Computed values

With DD-RSH-CAM with spin-orbit coupling, we obtain for Ca3Ga2N4 [C2/c] a calculated energy gap of 3.54 eV.

Calculations on double perovskite ReBa₂LiO₆ [Fm3̄m, no. 225] with HSE06 yield a calculated energy gap of 3.24 eV.

With HSE06, we obtain for AcAs [Fm3̄m, no. 225] a calculated energy gap of 0.42 eV.

Calculations on CrMg₂₄Ca₇O₃₂ [C2/m, no. 12] with r²SCAN0 yield a calculated energy gap of 4.03 eV.

With HSE06, we obtain for SnGe₄O₉ [C2, no. 5] a calculated energy gap of 4.72 eV.

Calculations on Be₁₆Ge₈Si₈SbP₃₁ [P1, no. 1] with r²SCANh yield a calculated energy gap of 1.47 eV.

With r²SCAN+rVV10, we obtain for YSbSe₃ [R3m, no. 160] a calculated energy gap of 1.04 eV.

Calculations on Nb₄Ti₃Ba₂O₁₈ [P2₁/c, no. 14] with an optimally tuned hybrid with spin-orbit coupling yield a calculated energy gap of 4.71 eV.

With LDA, we obtain for As3Te4 [R-3m] a calculated energy gap of 0.00 eV.

Calculations on Ag2CdSiS4 [Pc] with HSE06 yield a calculated energy gap of 2.60 eV. When Ag2CdSiS4 (Pmn21) is measured, the band gap is 2.56 eV (powder, diffuse reflectance).

Calculations on MgAl2Po4 [P-3m1] with HSE06 (remark: without spin-orbit coupling) yield a calculated energy gap of 0.16 eV.

With HSE06, we obtain for In₂TeS₂ [Cmc2₁, no. 36] a calculated energy gap of 1.74 eV.

With r²SCANh, we obtain for Nb₁₂GaBi₃O₃₆ [Cm, no. 8] a calculated energy gap of 3.65 eV.

With HSEsol, we obtain for SnAg₁₆Ca₇Te₁₆ [P3̄m1, no. 164] a calculated energy gap of 1.65 eV.

With r²SCANh, we obtain for V₄CaO₉ [P4/n, no. 85] a calculated energy gap of 3.16 eV.

With r²SCAN0, we obtain for ZrHf₇O₁₆ [P1, no. 1] a calculated energy gap of 6.78 eV.

With HSE06, we obtain for MoPd₂₃Sr₈O₃₂ [I4̄m2, no. 119] a calculated energy gap of 0.00 eV.

Calculations on realgar (As4S4) [P21/c] with G0W0 with spin-orbit coupling yield a calculated energy gap of 2.95 eV. When it is measured, the optical gap is 2.4 eV (realgar, photoconductivity).

Calculations on Au₂HgGeSe₃S [Cm, no. 8] with HSE06+D3 yield a calculated energy gap of 0.91 eV.

Calculations on GaHo₃O₆ [Cmc2₁, no. 36] with DD-r²SCANH (remark: 4f levels left out) yield a calculated energy gap of 6.50 eV.

Calculations on N3SeS4Cl5 [P21/c] with HSE06 yield a calculated energy gap of 3.20 eV.

Calculations on Ba2ZnF6 [I4/mmm] with HSE06 yield a calculated energy gap of 7.34 eV.

Calculations on SnIn₂ZnO₆ [R3, no. 146] with HSE06 yield a calculated energy gap of 3.00 eV.

Calculations on cubic perovskite strontium germanate with HSE06 yield a calculated energy gap of 2.08 eV. When it is measured, the band gap is 2.7 eV (cubic perovskite).

With HSE06, we obtain for Ag₅YBa₂S₆ [C2/m, no. 12] a calculated energy gap of 2.20 eV.

With HSE06, we obtain for barium metaplumbate [Pnma, no. 62] a calculated energy gap of 2.70 eV.

With r²SCAN, we obtain for CdAgAsO₄ [Fdd2, no. 43] a calculated energy gap of 0.92 eV.

Calculations on CaSb₄Te₇ [P3̄m1, no. 164] with HSE06 yield a calculated energy gap of 0.46 eV.

Calculations on praseodymium stannate pyrochlore with r²SCAN (remark: 4f levels left out) yield a calculated energy gap of 3.49 eV.

Calculations on AlScN₂ [Pmc2₁, no. 26] with r²SCAN+rVV10 yield a calculated energy gap of 3.39 eV.

Calculations on orthorhombic ZnGeN2 [Pna21] with DD-r²SCANH with spin-orbit coupling yield a calculated energy gap of 3.68 eV. In experiments on ZnGeN2 (Pna21), the band gap is 3.2 eV (powder, diffuse reflectance at room temperature).

With HSE06, we obtain for Mg₃Cs₄Cl₁₀ [Cmce, no. 64] a calculated energy gap of 6.55 eV.